Computed values

ordered AlAs0.25P0.75 (Pm, monoclinic); GGA-PBE (remark: doubtful); mean electron mass 0.19 electron masses
inverse perovskite Sr3SnO; GGA-PBE; lattice constant a 5.180 Å; density 4.750 g/cm³; mean distance to the nearest neighbour 2.805 Å; mean distance from Sn to its 12 nearest neighbours 3.663 Å [expt.: a = 5.139 Å (cubic antiperovskite, single crystal, literature diffraction value), density = 4.78 g/cm³ (perovskite type)]
(110) Li2GaPTe surface (P4/mmm, tetragonal), 5.1 Å film; GGA-PBEsol; work function 5.03 eV
(111) iron surface (Fm-3m, cubic), 5.9 Å film; WC (remark: doubtful); density of states within about 0.2 eV of the Fermi level 1.699 states/eV per atom
Mg3STe2 (P-3m1), (11-20) surface, 10.0 Å film; revPBE+D3(BJ); calculated smallest direct gap 0.598 eV
ordered Sn0.2Si0.8C (P3m1, trigonal), neutral point defect V_Si (site 2 of 4), 30-atom cell; GGA-PBE (remark: doubtful: the moment doesn't fit the electron count, so bands are partly filled on this k-mesh); net spin moment of the cell 1.795 μB; largest spin moment on one atom 0.661 μB
W3ReS6Se2 (Cm, monoclinic); PBE+D3(BJ); volume 17.8 Å³ per atom
IrRh2Al3 (P-3m1); GGA-PBE; density 9.753 g/cm³; mean distance to the nearest neighbour 2.601 Å; lattice constant a 4.251 Å; lattice constant c 5.210 Å; mean distance from Ir to its 8 nearest neighbours 2.605 Å; mean distance from Rh to its 8 nearest neighbours 2.604 Å
(001) NaCl-type yttrium antimonide surface, 18.4 Å film; GGA-PBE; work function 4.19 eV
(010) ZrSiN2F2 surface (Fdd2, orthorhombic), 9.8 Å film; SevenNet-l3i5 (machine-learned potential); surface energy 0.85 J/m²
(010) ordered W0.6Mo0.4 surface (Fmmm, orthorhombic), 4.5 Å film; GGA-PBE; mean distance to the nearest neighbour 2.586 Å; distance between the film's outermost nuclei 2.161 Å; shortest distance between two atoms 2.514 Å
AgCuAs2S2 (Pmn21, orthorhombic); PET-OMat-S (machine-learned potential); energy of formation -0.12 eV per atom
C15 NbCo2 (Fd-3m, cubic), point defect Ti_Nb, 1 in 8; SevenNet-0 (machine-learned potential); substitution energy -0.49 eV
ordered Ge0.75Si0.25 (R3m, rhombohedral), point defect Ga_Ge (next to 1 Ge and 3 Si), 1 in 21; revPBE (remark: doubtful: it includes the strain energy of another functional's geometry); substitution energy 0.38 eV
(11-20) AgAl surface (R-3m, rhombohedral), 8.8 Å film; WC; work function 4.28 eV
Mg17La2 (P63/mmc, hexagonal), point defect Zn_Mg (12-fold site), 1 in 34; PBE+D3(BJ) (remark: doubtful: it includes the strain energy of another functional's geometry); substitution energy -0.05 eV
yavapaiite-type BaMoP2O8; GGA-PBEsol; volume 14.2 Å³ per atom [expt.: volume = 14.06 Å³/atom (diffraction)]
Pb2SnS2Se (P3m1, trigonal); GGA-PBE (remark: doubtful: the gap is so narrow that the bands may be inverted); hole mass (harmonic mean over directions) 0.110 m_e
Hf4CN2 (I4/mmm, tetragonal), point defect S_N, 1 in 10; DFT-LDA; density of states within about 0.4 eV of the Fermi level 0.416 states/eV per atom
LaScTa2O8 (C222, orthorhombic); LAK (remark: doubtful: it includes the strain energy of another functional's geometry); energy of mixing from ScTaO4 and LaTaO4 in the I-4m2 structure 13.51 meV/atom
La2AgCuSb4 (P-4m2, tetragonal); GGA-PBE (remark: doubtful); density of states within about 0.4 eV of the Fermi level 0.312 states/eV per atom
V2WMoS8 (Pmm2, orthorhombic); PBE+D3(BJ) (remark: doubtful: the average over energy may be far from the value at the Fermi level itself, and can even change the other way); density of states within about 0.4 eV of the Fermi level 0.458 states/eV per atom
(100) ordered Hf0.5Zr0.5O2 surface (Pmmn, orthorhombic), 3.5 Å film; DFT-LDA; calculated band gap 3.56 eV
ferroselite (iron diselenide), (010) surface plane, 5.8 Å film; GGA-PBEsol (remark: doubtful); work function 5.10 eV